Simulation summary

At the PBEsol on HSE06 bands + spin-orbit coupling level, wurtzite zinc telluride (P6$_{3}$mc) (under biaxial strain of -1.2% in the (0001) plane) shows a directionally averaged electron mobility at room temperature of 1223 cm²/(V s), a μ$_{n}$ (∥ strain plane, avg., 300 K) of 1127 cm²/(V s), an electron mobility perpendicular to the strained plane at room temperature of 1415 cm²/(V s), a hole mobility at room temperature averaged over x, y and z of 213.9 cm²/(V s), a 300 K average hole mobility in the plane of the applied strain of 269.1 cm²/(V s) and a μ$_{h}$ (300 K, perpendicular to the strained plane) of 103.5 cm²/(V s). Experiment gives ZnTe (F-43m) a hole mobility of 0.01 m²/(V s) (300 K, p-type). Experiment gives ZnTe (phase not stated) an electron mobility of 340 cm²/(V s) (single crystal, n-type, strongly illuminated). At the WC level, Föppl-structure dilithium peroxide (-1.5% uniaxial strain parallel to [11$\bar{2}$0]) shows a volume per atom of 8 Å³ per atom. Measurements on unstrained LiO (P63/mmc) find a volume of 8.37 Å³/atom (diffraction). According to LDA, Pb3HgTe4 (R3m) has a direction-averaged hole mass m$_{h}$ (harmonic mean) of 0.436 m_e. At the r2SCAN level, TaGeSi (C2/c) shows a ⟨d$_{NN}$⟩ (Ta site, 10-fold coordination) of 2.772 Å. At the r2SCAN level, Sc2As2STe5 (R3m) shows a direction-averaged hole mass m$_{h}$ (harmonic mean) of 0.345 m_e. According to WC, monoclinic KAlTe$_{2}$ (C2) (at the lattice parameters of KAlSe$_{2}$) has a calculated lowest direct bandgap of 1.764 eV. According to PBEsol, CsHO (Cmc21) (-1.5% biaxial strain in the (001) plane) has a calculated lowest direct bandgap of 4.005 eV. At the PBEsol level, PdNiAuIn (Pmmm) shows an E$_{f}$ of -0.3 eV per atom. At the r²SCAN+rVV10 level, TaCo5 (Cmmm) (on the lattice of TaRh5) shows a net magnetization of 1.3 μB/atom. According to B1WC, trigonal In$_{3}$Al$_{3}$Sb$_{2}$As$_{4}$ (P3m1) has a calculated lowest direct bandgap of 0.999 eV. At the r2SCAN level, monoclinic Be$_{2}$ZnCdSe$_{4}$ (Pc) shows a Zn–neighbour distance averaged over the 4 closest atoms of 2.465 Å and a Cd–neighbour distance averaged over the 4 closest atoms of 2.630 Å. According to PBEsol+DMFT, tetragonal Ti$_{3}$MnFe$_{2}$ (P4/mmm) has a calculated bandgap energy of 0.0 eV.